Compound, Space group, System, experiment, Theory, Remark, Result
SnSi₃C₂Ge₂, No. 38, 6 GPa, -, DFT-PBEsol, -, D(E) averaged from about 0.2 eV below to about 0.2 eV above EF 0.203 states/eV per atom
InNO4, P3221, -3% uniaxial strain along [11-20], -, SevenNet-0 (machine-learned potential), -, "strain energy Es 1.079 meV atom⁻¹; uniaxial stress (+ tensile, − compressive) -1.334 GPa"
ZrTaSi₂, No. 47, -, -, DFT-PBE, -, volume per atom 17 A^3/atom
CoRuNi2Ge4, Pm, -1.2% uniaxial strain along [010], -, DFT-PBEsol, -, calculated Eg 0.0 eV
LiSbSe₂, No. 166, -, -, DFT-PBEsol, -, Debye temperature from elastic constants 261.9 K
SnGeBi₄Se₈, -, "2D sheet, isotropic in-plane strain of +1%", -, DFT-PBE, -, strain energy Es 1.291 meV atom⁻¹; mean normal membrane stress (tension positive) 1.026 N/m
Hg2Zn3S3Se2, R3m, -, -, PET-MAD-S 1.6 (machine-learned potential), -, ΔHf -0.6 eV per atom
HfSc₂Fe, No. 123, in the unit cell of HfTi₂Fe, -, WC, -, D(E) averaged from about 0.2 eV below to about 0.2 eV above EF 0.876 states/eV per atom; mean Fermi velocity ⟨vF⟩ 3.102 10⁵ m/s
Zn₅Ge, No. 155, +0.75% equibiaxial strain in (0001), -, DFT-PBE, -, volume per atom 17 A^3/atom
SrLuCuS3, Cmcm, +1.5% biaxial strain in the (001) plane, "unstrained SrLuCuS3 (Cmcm): volume = 21.15 Å³/atom (298 K, diffraction)", DFT-PBE, -, volume per atom 22 A^3/atom
AlGa2N3, Cc, -, -, DFT-PBEsol, -, shortest Ga nearest-neighbour distance 1.945 Å; longest Ga bond length in the first coordination shell 1.955 Å
ZrGeSi₂O₈, No. 156, -, -, rigid-ion Morse (force field), -, volume per atom 21 A^3/atom
Ba₄InNbO₈, No. 12, 3 GPa, -, DFT-PBE, doubtful, direction-averaged hole mass mh (harmonic mean) 1.753 m_e
W₃Pt, No. 65, 4.5 GPa, -, DFT-r2SCAN, -, a-axis lattice constant 3.312 Å; b-axis length 4.286 Å; cell length c 8.749 Å; ρ_calc 19.96 g/cm³; average nearest-neighbor distance 2.709 Å; average Pt-site bond length (14 nearest neighbors) 2.892 Å
Bi₂S₃ (bismuth sulfide), -, "2D sheet, isotropic in-plane strain of +1.2%", -, rSCAN, -, ionisation energy 6.7 eV
Zn₂GaAl₃O₈, No. 8, -, -, SevenNet-l3i5 (machine-learned potential), without LO-TO splitting, top zone-centre optical mode 724 cm-1
chalcopyrite LiInTe2, I-42d, "+4.5% biaxial strain in the (001) plane, other dimensions held", -, SevenNet-l3i5 (machine-learned potential), -, strain energy Es 19.20 meV atom⁻¹; average in-plane stress (σxx + σyy)/2 (tensile > 0) 1.828 GPa
GaS (gallium(II) sulfide), No. 187, -, GaS (P63/mmc): volume = 21.57 Å³/atom (diffraction), PBE+D3(BJ), -, volume per atom 22 A^3/atom
ScBN₂, No. 156, -, -, rev-vdW-DF2, -, direction-averaged hole mass mh (harmonic mean) 1.120 m_e
Ba2LaSbO6, R-3, "+2% biaxial strain in the (0001) plane, other dimensions held", -, DFT-r2SCAN, doubtful, electron effective mass 0.52 m_e
ZnB₄In, No. 47, -, -, DFT-PBEsol, -, D(E) averaged from about 0.2 eV below to about 0.2 eV above EF 0.152 states/eV per atom
MnZnF₄, No. 65, -, -, DFT-PBE, -, volume per atom 13 A^3/atom
Pb₄SnS₄Te, No. 160, "+4.5% strain along [010], no Poisson relaxation", -, HSE03, -, calculated Eg (direct) 0.593 eV
gamma-titanium monohydride, No. 131, +1.2% equibiaxial strain in (001), -, DFT-r2SCAN, -, a-axis lattice constant 2.985 Å; cell length c 4.513 Å; ρ_calc 4.036 g/cm³; average nearest-neighbor distance 1.871 Å; shortest Ti nearest-neighbour distance 1.871 Å; longest Ti bond length in the first coordination shell 1.871 Å